* RuCuAl4 [Cmmm], -1% biaxial strain in the (100) plane: SevenNet-l3i5 (machine-learned potential) energy difference ΔE with respect to the unstrained lattice 1.880 meV atom⁻¹, average of the two in-plane principal stresses (tension taken as positive) -2.189 GPa
* ZrPbS2Se2, isolated sheet: LDA (remark: doubtful) workfunction 6.19 eV
* intermetallic TlGaBi2 [P4/mmm], uniaxial strain ε = -0.8% along [100]: PET-OMat-S (machine-learned potential) energy difference ΔE with respect to the unstrained lattice 0.212 meV atom⁻¹, longitudinal stress in uniaxial tension (+) or compression (−) -0.274 GPa
* ordered Al0.5Ga1.5O3 [Cm], [001] axis strained by +2%, remaining dimensions unchanged: GFN1-xTB (tight binding) energy difference ΔE with respect to the unstrained lattice 3.054 meV atom⁻¹, longitudinal stress in uniaxial tension (+) or compression (−) 4.354 GPa
* ZnMnSSe [R3m]: GGA-PBEsol (remark: not the ground state) volume per atom 17.3 Å^3/atom
* 4H-GeC: GFN1-xTB (tight binding) frequency of the lowest Γ-point optical mode (negative values denote imaginary frequencies) 100.2 cm⁻¹
* strontium ruthenium tin oxide (Sr2RuSnO6) [C2/m], uniaxial strain ε = +3% along [001]: SevenNet-l3i5 (machine-learned potential) volume per atom 13.4 Å^3/atom
* intermetallic WMo6 [R-3], -3% (0001) biaxial strain: GGA-PBE density of states within about 0.2 eV of the Fermi energy 0.595 states/eV per atom
* InGaAs2 [Amm2]: GGA-PBE volume per atom 26.6 Å^3/atom
* magnesium niobium oxide (MgNb2O6) [P42/mnm]: GGA-PBE calculated minimum direct band gap 2.207 eV; vs experimental value: MgNb2O6 (Pbcn): optical gap 4.2 eV (single crystal, 15 K, optical absorption edge)
* manganese iridium nitride (Mn3IrN) [Pm-3m]: GGA-PBEsol (remark: doubtful) unit-cell edge length a 3.713 Å, theoretical density 12.04 g/cm^3, ⟨dNN⟩ 2.010 Å, minimum first-shell coordination distance d_min of Mn 1.856 Å, longest Mn–neighbour distance in the first coordination sphere 1.856 Å; vs experimental value: a = 3.913 Å (cubic antiperovskite)
* intermetallic RuCoAl2 [P4/mmm], [110] axis strained by +2%, remaining dimensions unchanged: LDA density of states within about 0.2 eV of the Fermi energy 0.593 states/eV per atom, avg. Fermi velocity vF 4.060 10⁵ m/s
* ordered Al0.5In0.5N [Cm]: PET-OMat-S (machine-learned potential) volume per atom 10.8 Å^3/atom
* Al5B2P7 [Imm2], +1.5% (001) biaxial strain: GGA-PBEsol volume per atom 17.9 Å^3/atom
* ordered Ga0.25Al0.75As [Amm2], uniaxial strain ε = -1.5% along [100]: HSE06@PBE calculated VBM–CBM gap 1.89 eV; vs experimental value: unstrained Ga0.25Al0.75As (alloy, F-43m): band gap 2.0 eV (300 K, indirect, Schottky barrier photoresponse)
* aluminum niobium oxide (AlNbO4) [P-4m2]: MACE-MPA-0+D3(BJ) (machine-learned potential) (remark: without LO-TO splitting) highest phonon wavenumber at q = 0 (without LO–TO splitting) 707 cm⁻¹